DFT results

r²SCAN gives Cs₂ZnF₄ (I4/mmm) a computed minimum direct band gap of 6.465 eV. WC predicts that Ag₂PbCl₄ (C2/m) has a computed minimum direct band gap of 2.677 eV. PBEsol gives La₂CF₂ (P3̄m1) a computed minimum direct band gap of 0.745 eV. HSE06 gives In₃Al₂P₂As₃ (Imm2) a computed minimum direct band gap of 1.474 eV. evGW0@r²SCAN gives Cu₂InGaS₄ (I4̄) (keeping the Cu₂InGaSe₄ lattice) a computed minimum direct band gap of 2.704 eV. optB88-vdW gives In2S2Se (Immm) (on the lattice of Sc2S2Se) a computed minimum direct band gap of 0.522 eV. LDA predicts that KSnFI2 (P21/m) has a computed minimum direct band gap of 2.409 eV. HSE06 gives AlGa₃S₄ (C2) a computed minimum direct band gap of 2.463 eV and an orientationally averaged effective hole mass (harmonic average) of 0.693 m0. r²SCAN gives Mg2HgZn2Te5 (R3m) a computed minimum direct band gap of 1.091 eV. GW (G0W0 from HSE06) predicts that SrMg3SnN4 (Cm) (+2.25% biaxial strain in the (001) plane, other dimensions held) has a computed minimum direct band gap of 2.325 eV. PBEsol gives Li2CO3 (P63/mcm) a computed minimum direct band gap of 4.112 eV. In experiments on Li2CO3 (C2/c), the optical gap is 7.5 eV (roughly, between 7.1 and 7.6 eV by the onset's assumed shape, at 295 K, by reflection electron energy loss spectroscopy). HSE06 gives Li3ScAs2 (P-3m1) (remark: doubtful) a computed minimum direct band gap of 1.353 eV. HSE06 gives ScAlN₂ (P3m1) (-2.4% biaxial strain in (0001), no Poisson relaxation) a computed minimum direct band gap of 4.177 eV. M08-SO gives NaLiCdTiO₄ (I4̄) (+3% biaxial strain in (001), no Poisson relaxation) a computed minimum direct band gap of 7.616 eV. HSE06+D3(BJ) predicts that Mo₄S₅Se₃ (P3m1) has a computed minimum direct band gap of 1.111 eV. ωB97X predicts that Pb₂HgSn₃Se₆ (C2/m) has a computed minimum direct band gap of 4.883 eV. mBEEF gives Ga2Al3P3As2 (Imm2) (on the lattice of Ga2Al3P3Sb2) (remark: doubtful: the cell isn't fully relaxed) a computed minimum direct band gap of 1.828 eV. DD-RSH-CAM gives Ta₂O₅ (Cmmm) ((010)-plane biaxial strain: +0.8%) a computed minimum direct band gap of 5.003 eV. Experiment gives unstrained Ta2O5 (Amm2) a band gap of 4.0 eV (powder, diffuse reflectance). MN12-SX gives NaScSeTe (I2₁2₁2₁) a computed minimum direct band gap of 3.128 eV. LDA predicts that TeO₂ (C2) has a computed minimum direct band gap of 3.019 eV. When TeO2 (alpha-TeO2 (paratellurite), P41212) is measured, the smallest direct gap is 3.79 eV (powder, diffuse reflectance spectroscopy). mTASK gives Rb2ThAu2Se4 (C2/m) a computed minimum direct band gap of 2.172 eV. LDA gives Zn₂SiO₄-III (Pnma) (+1% biaxial strain in (010), no Poisson relaxation) a computed minimum direct band gap of 2.672 eV. As measured, unstrained Zn2SiO4 (willemite, R-3) has a band gap of 5.4 eV. rVV10 gives SnCl2 (C2/m) (+2.4% biaxial strain in the (100) plane, other dimensions held) a computed minimum direct band gap of 2.435 eV. In experiments on unstrained SnCl2 (Pnma), the band gap is 3.9 eV (300 K, diffuse reflectance). revM11 gives AsSeCl (P3m1) ((0001)-plane biaxial strain: +3%) a computed minimum direct band gap of 5.827 eV. HSE06 predicts that LaBi2O4Br (P4/mmm) (-1.6% uniaxial strain along [100]) has a computed minimum direct band gap of 2.912 eV. TASK predicts that TlGaF4 (P4/mmm) has a computed minimum direct band gap of 6.585 eV. HSE06 predicts that Ba₃SiO (Imma) (at 6 gigapascals) has a computed minimum direct band gap of 0.220 eV. DSH predicts that NaCsSeO4 (I-4) has a computed minimum direct band gap of 9.273 eV. M06-SX predicts that NaAlS2 (R3m) has a computed minimum direct band gap of 4.267 eV. TASK predicts that half-Heusler TiPdSn (F-43m) has a computed minimum direct band gap of 1.341 eV. HSE06 gives Cs2SrOsO6 (Fm-3m) a computed minimum direct band gap of 2.309 eV. r²SCAN+D4 predicts that In₅Al₂P₄As₃ (R3m) ((0001)-plane biaxial strain: +2.4%) has a computed minimum direct band gap of 0.927 eV.